Simulation summary

EAM (force field) predicts that hexagonal Ni6CoPt (space group #187) has a volume of 11.1 Å³ per atom.
When TaMoN (P4/nmm) is measured, the volume is 12.34 Å³/atom (diffraction). GGA-PBEsol predicts that monoclinic TaMoN (space group #8) (remark: doubtful: it relaxed to a cell whose proportions differ from the given one's by over 8%) has a volume of 12.5 Å³ per atom.
PET-OMAD-S (machine-learned potential) predicts that tetragonal Pd2MgAl (space group #123) has a volume of 14.7 Å³ per atom.
HSE gives monoclinic ordered In0.2Al0.8As0.4Sb0.6 (space group #8) a volume of 27.5 Å³ per atom.
MACE-MPA-0 (machine-learned potential) predicts that monoclinic Mg4Pt2AgPd5 (space group #12) has a volume of 16.1 Å³ per atom.
BEEF-vdW gives orthorhombic Y2Al (space group #62) a volume of 26.5 Å³ per atom.
r²SCAN gives cubic MgYCu2 (space group #225) a volume of 18.1 Å³ per atom.
PET-MAD-S 1.6 (machine-learned potential) gives Ca2ScSbO6 (space group Fm-3m) a volume of 12.7 Å³ per atom.
PET-MAD-S 1.6 (machine-learned potential) predicts that tetragonal Li3AgPb4Te4F4 (space group #121) has a volume of 22.3 Å³ per atom.
GGA-PBEsol predicts that monoclinic ordered Cd0.8Zn0.2S0.8Te0.2 (space group #5) has a volume of 25.2 Å³ per atom.
r²SCAN gives tetragonal Pd2ZnIn2 (space group #127) a volume of 18.0 Å³ per atom.
PET-OMat-S (machine-learned potential) gives orthorhombic Hf3Nb3B4 (space group #38) a volume of 13.7 Å³ per atom.
PET-OMat-S (machine-learned potential) gives Ti4SnPN2 (space group P-6m2) a volume of 13.4 Å³ per atom.
r²SCAN predicts that orthorhombic MgHf3Pt2 (space group #26) has a volume of 19.8 Å³ per atom.
HSE predicts that rhombohedral LiAlS2 (space group #160) has a volume of 17.1 Å³ per atom.
GGA-PBEsol gives tetragonal Pd10InHgSe2 (space group #139) a volume of 16.1 Å³ per atom.
GGA-PBEsol predicts that tetragonal SrZnRhSn2 (space group #129) has a volume of 22.7 Å³ per atom.
PET-OMat-S (machine-learned potential) predicts that orthorhombic ZnInNO (space group #26) has a volume of 14.2 Å³ per atom.
r²SCAN gives monoclinic CsTlTeSe2 (space group #12) a volume of 37.2 Å³ per atom.
In the lab, AgNO3 (Pbca) shows a volume of 12.97 Å³/atom (diffraction). HSE gives orthorhombic AgNO3 (space group #18) a volume of 14.0 Å³ per atom.
r²SCAN predicts that orthorhombic SrNiS2O (space group #63) has a volume of 17.1 Å³ per atom.
GGA-PBEsol gives LaSc2Rh9 (space group C2/m) a volume of 16.4 Å³ per atom.
rVV10 predicts that monoclinic AlSnTe (space group #12) has a volume of 33.8 Å³ per atom.
MACE-MPA-0 (machine-learned potential) gives tetragonal Pr2NBi (space group #129) a volume of 26.8 Å³ per atom.
r²SCAN+rVV10 predicts that PtTa2Te6 (space group C2/m) has a volume of 27.5 Å³ per atom.
DFT-LDA gives monoclinic ZnAl5 (space group #10) a volume of 15.6 Å³ per atom.
GGA-PBEsol gives orthorhombic ScZrGa4 (space group #44) a volume of 17.2 Å³ per atom.
Experiment gives CuFeS2 (I-42d) a volume of 18.22 Å³/atom (diffraction). r²SCAN predicts that chalcopyrite CuFeS2 (remark: not the ground state; doubtful) has a volume of 16.3 Å³ per atom.
Experiment gives Ca3SiO (Pnma) a volume of 20.98 Å³/atom (diffraction). GGA-PBEsol predicts that orthorhombic Ca3SiO (space group #74) has a volume of 20.3 Å³ per atom.
When BAs (F-43m) is measured, the volume is 13.63 Å³/atom (diffraction). MACE-MPA-0+D3(BJ) (machine-learned potential) gives c-BAs a volume of 13.6 Å³ per atom.
SevenNet-l3i5 (machine-learned potential) gives tetragonal Gd2AgZn (space group #123) a volume of 24.3 Å³ per atom.
r²SCAN+D3(BJ) gives orthorhombic ordered Zr0.5Ti0.5Si2 (space group #51) a volume of 15.2 Å³ per atom.